When FeSO4 (Pnma) is measured, a = 8.704, b = 6.801, c = 4.787 Å (293 K, diffraction, on the paper's own axes). With DFT-HSE06, we obtain for ferrous sulfate (Pnma, orthorhombic) a lattice parameter a of 8.728 angstrom, a unit cell dimension b of 6.858 angstrom and a unit-cell edge length c of 4.836 angstrom.
Experiment gives LiMnPO4 (Pnma) a volume of 10.81 Å³/atom (diffraction). With revPBE+D3, we obtain for olivine lithium manganese phosphate (remark: D3 may have made this false) a V/N of 11 Å³/atom.
Calculations on SnP2S6 (R3) with SCAN yield a V/N of 24 Å³/atom.
With revPBE, we obtain for body-centered cubic silver phosphate a calculated direct band gap of 0.35 eV.
Calculations on titanium tin carbide MAX phase with DFT-r2SCAN yield an atomisation energy per atom of 5.84 eV per atom.
With r2SCAN+D3, we obtain for potassium chromate (Pnma, orthorhombic) a calculated E$_{gap}$ of 3.3 eV.
When YbAs (Fm-3m) is measured, the C44 is 47 GPa (NaCl structure, single crystal, Brillouin scattering). With DFT-PBEsol, we obtain for ytterbium arsenide (Fm$\bar{3}$m, cubic) a second-order elastic constant C$_{33}$ of 167 GPa, a second-order elastic constant C$_{44}$ of 17.6 GPa and a second-order elastic constant C$_{66}$ of 17.6 GPa.
With PBE0, we obtain for scacchite (manganese(II) chloride) (remark: in its own antiferromagnetic order) a magnetic moment of 0.0 μ_B/atom.
In experiments on Ag2Lu (I4/mmm), a = 3.628, c = 9.113 Å (MoSi2 type). Calculations on Ag$_{2}$Lu (I4/mmm, tetragonal) with r2SCANh yield a lattice parameter a of 3.627 angstrom and a unit-cell edge length c of 9.160 angstrom.
Experimentally, LiCoO2 (R-3m) has a = 2.82, c = 14.06 Å (layered). With DFT-PBE, we obtain for layered lithium cobalt oxide a lattice parameter a of 2.850 angstrom and a unit-cell edge length c of 14.021 angstrom.
Experimentally, TlBr (Pm-3m) has a shear modulus of 8.79 GPa (CsCl type, single crystal, 300 K, Hill average of single-crystal constants, ultrasonic pulse), a Young's modulus of 23 GPa, a Poisson's ratio of 0.323 (CsCl type, single crystal, 298 K, Hill average of single-crystal constants, ultrasonic pulse), a C11 of 37.8 GPa (cubic, single crystal, 293 K) and a C12 of 14.58 GPa (cubic, single crystal, 298 K). With DFT-PBEsol, we obtain for CsCl-type TlBr (Pm-3m) an effective isotropic shear modulus μ of 11.1 GPa, an E (polycrystalline average) of 29.2 GPa, an aggregate Poisson's ratio of 0.320, a second-order elastic constant C$_{11}$ of 43.5 GPa, a second-order elastic constant C$_{12}$ of 18.8 GPa and a second-order elastic constant C$_{13}$ of 18.8 GPa.
Calculations on Cr$_{5}$B$_{3}$ (I4/mcm, tetragonal) with vdW-DF-cx yield a magnetic moment of 0.0 μ_B/atom.